[PBEsol] gallium(III) arsenide (Fm-3m, cubic), on the lattice of InAs (remark: without LO-TO splitting): ω_max(Γ) = 34 cm⁻¹ [experiment: unstrained GaAs (F-43m): highest zone-centre phonon = 267.5 cm⁻¹ (zone-centre TO phonon)]
[AM05+U] sulvanite-type copper niobium sulfide: harmonic mean of the directional hole effective masses = 0.767 m0